- Sc$_3$AsS$_2$ (C2/m): DFT-r2SCAN volume per atom 18.7 Å³/atom
- Ga$_2$Pt$_2$ScCa (P-3m1): PET-OMAD-S (machine-learned potential) volume per atom 18.9 Å³/atom
- As$_2$SO (P-1): SCAN+rVV10 volume per atom 20.7 Å³/atom
- ordered Cd$_{0.25}$Hg$_{0.75}$Se$_{0.25}$S$_{0.75}$ (R3m): mBEEF volume per atom 26.9 Å³/atom
- Ga$_4$V$_2$Ca (I4/mmm): DFT-PBEsol volume per atom 15.9 Å³/atom
- Ag$_3$RhSc$_2$Mg$_2$ (I4/mmm): DFT-r2SCAN volume per atom 18.1 Å³/atom
- ordered SrTe$_{0.25}$S$_{0.75}$ (Pm-3m): PBEsol+D3(BJ) volume per atom 28.1 Å³/atom
- RuCaB (P4/nmm): PET-OMat-S (machine-learned potential) volume per atom 21.9 Å³/atom
- SnAg (I4/m): PET-OMat-S (machine-learned potential) volume per atom 23.1 Å³/atom
- Ag$_5$Au (P4/mmm): EAM (force field) volume per atom 17.0 Å³/atom
- full-Heusler SnNi$_2$Hf (Fm-3m): r2SCAN+rVV10 volume per atom 14.9 Å³/atom; vs experiment: volume 15.19 Å³/atom (diffraction)
- RhAsS (Pmn2$_1$): DFT-r2SCAN volume per atom 16.8 Å³/atom